Simulation summary

formula	space group	system	functional	remark	result	measured
Rb2Zn3(SeO3)4	P2_1/c, #14	-	BEEF-vdW	-	lattice parameter a 14.431 Å; cell length b 7.413 Å; c-axis lattice parameter 15.010 Å; unit-cell angle β 94.17 deg	-
orthorhombic ZnSiN2	Pna21	-	r2SCAN-L	-	V/N 10.3 A^3/atom	-
iridarsenite (IrAs2)	-	r2SCAN-optimized structure	B3LYP	-	computed smallest direct band-gap energy Eg,dir 1.85 eV	-
NbI5	P-1, #2	-	HSE06	-	V/N 46.7 A^3/atom	volume = 37.95 Å³/atom (diffraction)
hexagonal Mn5Si3	P63/mcm	-	PBE	-	lattice parameter a 6.778 Å; c-axis lattice parameter 4.640 Å	a = 6.91, c = 4.81 Å (hexagonal D8_8, 300 K)
skutterudite CeOs4P12	-	-	r2SCAN+rVV10, corrected for spin-orbit coupling	-	ΔEf -0.71 eV atom⁻¹	-
C15 ScAl2	Fd-3m	-	r2SCAN+rVV10	-	ΔEf -0.53 eV atom⁻¹	formation enthalpy = -141.6 kJ/mol (reaction calorimetry)
LiSrAl3N4	P-1	on the r2SCAN structure	G0W0 from HSE06	-	computed smallest direct band-gap energy Eg,dir 5.43 eV	-
rutile-type OsO2	-	-	r²SCAN	-	Os spin moment 0.00 μ_B	-
Pb4Ga4GeS12	P-42_1c, #114	-	r2SCAN-L	-	lattice parameter a 12.803 Å; c-axis lattice parameter 6.183 Å	a = 12.673, c = 6.128 Å (293 K, diffraction)
garnet-type Co3Al2Si3O12	-	-	revPBE+D3	D3 may have made this false; in its own antiferromagnetic order	magnetization M 0.00 μB per atom	-
rock-salt RbI	Fm-3m	-	PBE+D3	-	K0 11 GPa	bulk modulus = 10.6 GPa (300 K)
wurtzite AlN	P6_3mc, #186	-	optB86b-vdW	-	lattice parameter a 3.121 Å; c-axis lattice parameter 5.004 Å	a = 3.11, c = 4.982 Å (fully relaxed)
full-Heusler Ni2TiSn	-	-	PBE+D3	-	lattice parameter a 6.047 Å	a = 6.089 Å (diffraction)
Hg3AsS4Cl	P6_3mc, #186	-	MS2	-	lattice parameter a 7.452 Å; c-axis lattice parameter 9.424 Å	a = 7.451, c = 9.003 Å (hexagonal)
CeRh3	Pm-3m	-	r2SCAN-L	-	magnetization M 0.00 μB per atom	-
calcite (CaCO3)	-	-	r2SCANh	-	G_iso 34.0 GPa; E (polycrystalline average) 89.8 GPa; Poisson's ratio (polycrystalline average) 0.322; c11 162 GPa; c12 66.7 GPa; c13 61.4 GPa	shear modulus = 32 GPa (calcite, isotropic polycrystal average), Young's modulus = 84.3 GPa (calcite), Poisson's ratio = 0.314 (calcite, 298 K, Hill average of single-crystal stiffnesses, ultrasonic pulse), C11 = 144 GPa (single crystal, at 273 or 293 K), C12 = 53.9 GPa (calcite), C13 = 51.1 GPa (calcite)
WOCl4	I4, #79	-	PBEsol, harmonic, on the crystal relaxed again in that	relaxed again to a volume 9% larger than its ground state's; without LO-TO splitting	maximum zone-center phonon frequency (no LO-TO splitting) 780 cm-1	-
monoclinic Bi2O3	-	-	r2SCAN+rVV10	-	computed smallest direct band-gap energy Eg,dir 2.87 eV	Bi2O3 (β, tetragonal, P-421c): band gap = 2.58 eV
ReO3-type ScF3	-	-	BLYP	-	G_iso 40.7 GPa; E (polycrystalline average) 106 GPa; Poisson's ratio (polycrystalline average) 0.298; c11 225 GPa; c12 17.6 GPa; c13 17.6 GPa	-
YbVO4	I41/amd	-	r²SCAN	-	binding energy per atom relative to free atoms 6.09 eV atom⁻¹	-
half-Heusler HfPtSn	-	-	r2SCAN, corrected for spin-orbit coupling	-	ΔEf -1.09 eV atom⁻¹	-
Gd2CuO4	I4/mmm, #139	-	r2SCAN+D3	-	V/N 12.6 A^3/atom	volume = 12.85 Å³/atom (diffraction)
Tl	P6_3/mmc, #194	-	revTPSS	-	sound velocity, longitudinal 2.00 km/s; transverse speed of sound 0.825 km/s; Debye temperature 88.7 K	longitudinal speed of sound = 1630 m/s (hcp), transverse speed of sound = 0.48 km/s, Debye temperature = 96 K (hexagonal)
Cs2CuCl4	Pnma	-	PBE	in its own antiferromagnetic order	magnetization M 0.00 μB per atom	Cs2CuCl4 (tetragonal layered, I4/mmm): saturation moment per atom = 0.1557 μB (in the basal plane, 2 K, SQUID magnetization)
Ti4Ni2O	Fd-3m, #227	-	revPBE	-	G_iso 71.0 GPa; E (polycrystalline average) 186 GPa; Poisson's ratio (polycrystalline average) 0.309; c11 260 GPa; c12 113 GPa; c13 113 GPa	Ti4Ni2O (phase not stated): Young's modulus = 261.9 GPa (reaction phase in brazed joint, nanoindentation)
GaBr3	P2_1/c, #14	-	HSE06+D3	-	ΔEf -0.91 eV atom⁻¹	GaBr3 (phase not stated): formation enthalpy = -386.6 kJ/mol (298 K)
L12 CrPt3	Pm-3m, #221	-	PBE	-	V/N 15.0 A^3/atom	volume = 14.52 Å³/atom (diffraction)
half-Heusler ErPdSb	-	-	RPBE	-	K0 83 GPa	-
α-VIr	-	-	revPBE	-	V spin moment 0.00 μ_B	-
rock salt ZrN	-	-	MS2	-	lattice parameter a 4.573 Å	a = 4.61 Å (rock salt)
B2 YRh	Pm-3m, #221	-	PBE0	-	magnetization M 0.00 μB per atom	-